Crystal, Symmetry, Case, experiment, Method, Remark, Result
NaAuHPS4, P1, -, -, HSE, -, volume 25.1 Å³ per atom
GeS (germanium monosulfide), "P3m1, no. 156", biaxially strained by -1% in the (0001) plane, "unstrained GeS (Pnma): smallest direct gap 1.6 eV (single crystal, room-temperature absorption)", DFT-LDA, -, computed smallest direct gap 1.777 eV
InAgSO5, "C2/c, no. 15", -, -, AM05, -, computed band gap 1.67 eV
orthorhombic lanthanum yttrium oxide, -, -, -, WC, -, computed band gap 4.47 eV
NbTaSi, "Fmmm, no. 69", -, -, WC, -, volume 16.0 Å³ per atom
GaAlSrB2O7, "R3, no. 146", -, -, r²SCAN, -, energy of formation -2.80 eV per atom
Mg4ZnSe5, R3m, at 3 GPa, -, GGA-PBEsol, without LO-TO splitting, top optical phonon 349 cm⁻¹
GaHg2AgTe4, "I-42m, no. 121", -, -, HSE, -, volume 33.1 Å³ per atom
MoTiW2Te8, "P-6m2, no. 187", "uniaxial ε_[11-20] = +1.5%, ε⊥ = 0", -, r²SCAN+SOC, -, density of states within about 0.4 eV of the Fermi level 0.215 states/eV per atom
ordered In0.5GaAl0.5O3, "R-3, no. 148", P = 2.5 GPa, -, r²SCAN, doubtful, lattice thermal conductivity along the c axis at 300 K 7.367 W/(m K)
LuH2Br, "R-3m, no. 166", -, -, optPBE-vdW, -, computed band gap 1.74 eV
ordered ZnS0.2Se0.8, "R3m, no. 160", biaxially strained by +1.2% in the (11-20) plane, -, GGA-PBEsol, doubtful, mean electronic relative permittivity 7.205; long-wavelength refractive index (mean over directions) 2.684
wurtzite Si0.5Ge0.5, "P6_3mc, no. 186", -, -, r²SCAN, -, density 3.929 g/cm³; mean distance to the nearest neighbour 2.396 Å; lattice constant a 3.903 Å; lattice constant c 6.452 Å; shortest distance from Si to another atom 2.396 Å
Zr2NiSi, P21/m, -, -, r²SCAN+rVV10, -, volume 17.3 Å³ per atom
GaCdF6, "R-3, no. 148", -, -, r²SCAN, -, energy of formation -2.26 eV per atom
Pt2RhGe2, "P-3m1, no. 164", -, -, GGA-PBEsol, -, energy of formation -0.30 eV per atom
Y2AlGaN4, C2/m, -, -, r²SCAN, -, volume 11.7 Å³ per atom
ordered InP0.6As0.4, "I-4m2, no. 119", -, -, GGA-PBEsol, -, shear modulus (Hill average) 29.81 GPa; Young's modulus (Hill average) 77.07 GPa; elastic constant C11 108.7 GPa; elastic constant C12 28.32 GPa; elastic constant C13 49.00 GPa
Sc2Zr2Cu, I4/mmm, on the lattice of Sc2Zr2Ag, -, r²SCAN, -, mean distance to the nearest neighbour 2.986 Å; mean distance from the Cu site to its 12 nearest neighbours 2.960 Å
Sn2CuPd, "Fm-3m, no. 225", -, -, PET-OMAD-S (machine-learned potential), -, energy of formation -0.13 eV per atom
Mg2Ca2AsS2Cl, "Imm2, no. 44", -, -, GGA-PBEsol, -, computed smallest direct gap 1.743 eV
Hf3CN2, "I4/mmm, no. 139", -, -, GGA-PBEsol, without LO-TO splitting, top optical phonon 582 cm⁻¹
GaPdMg, "I4mm, no. 107", -, -, GGA-PBEsol, -, elastic constant C13 68.79 GPa; elastic constant C33 107.4 GPa; elastic constant C44 71.35 GPa; Drude plasma energy (mean over directions) 6.135 eV; Drude plasma energy (in the basal plane) 6.529 eV; Drude plasma energy (along c) 5.257 eV
1T-molybdenum ditelluride, -, -, "MoTe2 (2H, P63/mmc): band gap 1.0 eV (bulk, indirect)", HSE12, -, computed band gap 0.00 eV
Ta6CN2, P-31m, -, -, BLYP, -, energy of formation -0.86 eV per atom
GaIr2Ti, "P4/mmm, no. 123", -, -, GGA-PBEsol, -, computed band gap 0.00 eV
CdPb3SSe3, "R3m, no. 160", -, -, r²SCAN, -, volume 27.0 Å³ per atom
Co4As3PSeS3, "R3, no. 146", -, -, PBE0-1/3, -, bulk modulus 141 GPa
Cu2Ba2O3, "C2/m, no. 12", -, -, GGA-PBEsol, -, computed band gap 1.78 eV
YZn2Ge, P4/mmm, +2.4% biaxial strain in the (001) plane, -, GGA-PBEsol, -, volume 18.7 Å³ per atom
AuMn2Ge, "P4/mmm, no. 123", -, -, PET-OMat-S (machine-learned potential), -, volume 14.9 Å³ per atom
VCr3CN, "Imm2, no. 44", -, -, DFT-LDA, -, volume 9.5 Å³ per atom